Computed values

HSE06 hybrid DFT run on KNaS in No. 62 finished: calculated minimum direct energy gap = 3.62 eV
HSE06 hybrid DFT run on Sr2OTe in No. 129 finished: calculated minimum direct energy gap = 1.86 eV, ρ = 4.22 g/cm^3, energy above the convex hull of competing phases = 239 meV per atom
HSE06 hybrid DFT run on AlAsSe3 in No. 36 finished: calculated minimum direct energy gap = 1.93 eV
HSE06 hybrid DFT run on NiVO4 in No. 15 finished: calculated minimum direct energy gap = 2.19 eV, ρ = 4.30 g/cm^3, energy above the convex hull of competing phases = 161 meV per atom
r2SCAN+rVV10 run on NbS3-I finished: calculated minimum direct energy gap = 0.76 eV; vs measured: NbS3 (type II, P21/m): band gap = 0.38 eV (Peierls gap 2Δ of the charge-density-wave state)
HSE06 hybrid DFT run on HfSe2S in No. 11 finished: calculated minimum direct energy gap = 1.27 eV
r2SCAN meta-GGA run on LuY(PO4)2 in No. 119 finished: calculated minimum direct energy gap = 6.88 eV
r2SCAN+U run on orthorhombic YFeO3 finished: calculated minimum direct energy gap = 2.69 eV; vs measured: band gap = 2.6 eV (n-type electrode)
HSE06 hybrid DFT run on Bi4SnTe7 in No. 164 finished: calculated minimum direct energy gap = 0.81 eV
r2SCAN meta-GGA run on Sr2CdTeO6 in No. 12 finished: calculated minimum direct energy gap = 2.54 eV; vs measured: Sr2CdTeO6 (P21/c): band gap = 3.8 eV (powder, diffuse reflectance)
r2SCAN+U run on RbCuO2 in No. 63 finished: calculated minimum direct energy gap = 1.92 eV
HSE06 hybrid DFT run on α'-Sr2SiO4 in Pnma finished: calculated minimum direct energy gap = 6.24 eV
HSE06 hybrid DFT run on Ba2OTe in No. 129 finished: calculated minimum direct energy gap = 1.61 eV, calculated Eg^SOC = 1.42 eV; vs measured: band gap = 2.93 eV (single crystal, optical absorption edge), optical gap = 2.93 eV (for light polarised perpendicular to c, at an unstated temperature, by optical absorption, on a thin flake of a single crystal)
HSE06 hybrid DFT run on Ca4ZrN4 in P-1 finished: calculated minimum direct energy gap = 2.25 eV
HSE06 hybrid DFT run on Li2SiS3 in No. 36 finished: calculated minimum direct energy gap = 4.35 eV
HSE06 hybrid DFT run on Na2SnAs2S6 in No. 147 finished: calculated minimum direct energy gap = 2.21 eV
HSE06 hybrid DFT run on tetragonal Na3PS4 finished: calculated minimum direct energy gap = 3.32 eV; vs measured: band gap = 4.05 eV (powder, UV-vis diffuse reflectance)
HSE06 hybrid DFT run on columbite-type NiV2O6 finished: calculated minimum direct energy gap = 3.41 eV, ρ = 4.82 g/cm^3, energy above the convex hull of competing phases = 69 meV per atom
HSE06 hybrid DFT run on BiMg2FeO6 in No. 146 finished: calculated minimum direct energy gap = 2.69 eV
HSE06 hybrid DFT run on BaSiF6 in No. 166 finished: calculated minimum direct energy gap = 10.16 eV
r2SCAN0 run on GeMoO4 in No. 109 finished: calculated minimum direct energy gap = 2.32 eV, ρ = 6.34 g/cm^3, energy above the convex hull of competing phases = 31 meV per atom
HSE06 hybrid DFT run on MgB4 in Pnma finished: calculated minimum direct energy gap = 1.08 eV
HSE06 hybrid DFT run on ScAs3Te6 in No. 11 finished: calculated minimum direct energy gap = 0.48 eV
HSE06 hybrid DFT run on BaGe6N8 in No. 44 finished: calculated minimum direct energy gap = 4.56 eV